monoclinic ordered Mg₀.₇₅Zn₀.₂₅O (C2/m, monoclinic) was studied in PBE, where its a equals 10.01 Å, its unit-cell edge length b equals 3.022 Å, its lattice constant c equals 5.228 Å, its calculated density equals 4.314 g/cc, its mean distance to the closest neighbouring atom equals 2.126 Å and its β angle of the conventional unit cell equals 100.1 deg. When AgCuS (Cmcm) is measured, a = 4.06, b = 6.66, c = 7.99 Å (diffraction, on the paper's own axes). When unstrained AgCuS (stromeyerite, Cmcm) is measured, the density is 6.26 g/cm³. Within PBEsol, AgCuS (Cmcm) (+2.25% biaxial strain in the (100) plane) is found to have an a of 3.818 Å, a unit-cell edge length b of 6.865 Å, a lattice constant c of 8.228 Å, a calculated density of 6.267 g/cc, a mean distance to the closest neighbouring atom of 2.304 Å and a smallest first-neighbour distance of silver of 2.418 Å. monoclinic Ni₂CoFe₅B₈ (Pm, monoclinic) (uniaxial strain ε = +1% along [100]) was studied in PBEsol, where its a equals 5.289 Å, its unit-cell edge length b equals 2.970 Å, its lattice constant c equals 7.851 Å, its calculated density equals 7.298 g/cc, its mean distance to the closest neighbouring atom equals 1.947 Å and its smallest first-neighbour distance of cobalt equals 2.089 Å. Within LDA, trigonal ordered In₀.₅Ga₀.₅N (P3m1, trigonal) (ε_biax = +0.75% in the (0001) plane) is found to have an a of 3.349 Å, a lattice constant c of 5.435 Å, a calculated density of 6.685 g/cc, a mean distance to the closest neighbouring atom of 1.982 Å, a smallest first-neighbour distance of indium of 2.092 Å and a distance from In to its farthest first-shell neighbor of 2.156 Å. Ge5Si2C (P3m1) (+0.5% biaxial strain in the (0001) plane) was studied in LDA, where its a equals 3.774 Å, its lattice constant c equals 12.34 Å, its calculated density equals 4.708 g/cc, its mean distance to the closest neighbouring atom equals 2.221 Å, its smallest first-neighbour distance of germanium equals 2.253 Å and its distance from Ge to its farthest first-shell neighbor equals 2.443 Å. Within PBEsol, cubic TiGe₂TaO₆ (Fm3̄m, cubic) (at 8 GPa) is found to have an a of 7.737 Å, a calculated density of 6.742 g/cc, a mean distance to the closest neighbouring atom of 2.083 Å, a smallest first-neighbour distance of tantalum of 1.953 Å, a distance from Ta to its farthest first-shell neighbor of 1.953 Å and a relative change in volume ΔV/V0 of -3.618 %. Within r2SCAN, orthorhombic SnInAu (Amm2, orthorhombic) (uniaxial strain ε = -1% along [001]) is found to have an a of 4.739 Å, a unit-cell edge length b of 9.314 Å, a lattice constant c of 13.26 Å, a calculated density of 9.772 g/cc, a mean distance to the closest neighbouring atom of 2.849 Å and a smallest first-neighbour distance of gold of 2.835 Å. Within PBE, hexagonal Al₆Ga₃Co₂Ca (P6/mmm, hexagonal) is found to have an a of 7.952 Å and a lattice constant c of 3.801 Å.